Computed values

tetragonal YScCu intermetallic (P4/nmm, no. 129) / DFT (PBEsol) (remark: without LO-TO splitting) / highest phonon wavenumber at q = 0 (without LO–TO splitting) 256 cm-1
tetragonal Sc6AlN7 (scandium aluminum nitride) (I4/mmm, no. 139) / PET-OMAD-S (machine-learned potential) (remark: without LO-TO splitting) / highest phonon wavenumber at q = 0 (without LO–TO splitting) 770 cm-1
In4NPAs2 (P-42m) / GFN1-xTB (tight binding) (remark: without LO-TO splitting) / highest phonon wavenumber at q = 0 (without LO–TO splitting) 376 cm-1
tetragonal MgIn2GeN4 (I-4, no. 82) / PET-MAD-S 1.6 (machine-learned potential) (remark: without LO-TO splitting) / highest phonon wavenumber at q = 0 (without LO–TO splitting) 680 cm-1
Mo2IrZn (P4/mmm) / SevenNet-0 (machine-learned potential) (remark: without LO-TO splitting) / highest phonon wavenumber at q = 0 (without LO–TO splitting) 184 cm-1
rhombohedral TlScF6 (thallium scandium fluoride) (R-3, no. 148), [0001] axis strained by +3.6%, remaining dimensions unchanged / DFT (PBEsol) (remark: without LO-TO splitting) / highest phonon wavenumber at q = 0 (without LO–TO splitting) 579 cm-1
HfV2Rh9 (P-3m1), +0.8% biaxial strain in the (0001) plane / DFT (r2SCAN) (remark: without LO-TO splitting) / highest phonon wavenumber at q = 0 (without LO–TO splitting) 260 cm-1
rhombohedral ordered Ga0.625Al0.375N (R3m, no. 160) / DFT (r2SCAN) (remark: without LO-TO splitting) / highest phonon wavenumber at q = 0 (without LO–TO splitting) 837 cm-1
CsGeSbI6 (P312), at 2 GPa / DFT (r2SCAN) (remark: without LO-TO splitting) / highest phonon wavenumber at q = 0 (without LO–TO splitting) 168 cm-1
InBiTe2 (R3m) / DFT (r2SCAN) (remark: without LO-TO splitting) / highest phonon wavenumber at q = 0 (without LO–TO splitting) 123 cm-1
SrCaO2 (R-3m) / DFT (PBEsol) (remark: without LO-TO splitting) / highest phonon wavenumber at q = 0 (without LO–TO splitting) 447 cm-1
stannite copper cadmium germanium selenide (I-42m, no. 121) / AM05 (remark: without LO-TO splitting) / highest phonon wavenumber at q = 0 (without LO–TO splitting) 256 cm-1 [experimental value: Cu2CdGeSe4 (Pmn21): highest zone-centre phonon 277 cm⁻¹ (powder, 295 K, micro-Raman)]
rhombohedral Mg3ZnSe2Te2 (R3m, no. 160) / PET-OMat-S (machine-learned potential) (remark: without LO-TO splitting) / highest phonon wavenumber at q = 0 (without LO–TO splitting) 302 cm-1
tetragonal Mo4N3 (molybdenum nitride) (I4/mmm, no. 139) / DFT (r2SCAN) (remark: without LO-TO splitting) / highest phonon wavenumber at q = 0 (without LO–TO splitting) 596 cm-1
rhombohedral Ba4N2HCl (R-3m, no. 166) / PET-MAD-S 1.6 (machine-learned potential) (remark: without LO-TO splitting) / highest phonon wavenumber at q = 0 (without LO–TO splitting) 732 cm-1
monoclinic InNbO4 (indium orthoniobate) (P2_1/c, no. 14) / DFT (r2SCAN) (remark: without LO-TO splitting) / highest phonon wavenumber at q = 0 (without LO–TO splitting) 829 cm-1 [experimental value: InNbO4 (P2/c): highest zone-centre phonon 817 cm⁻¹ (powder, Raman spectroscopy)]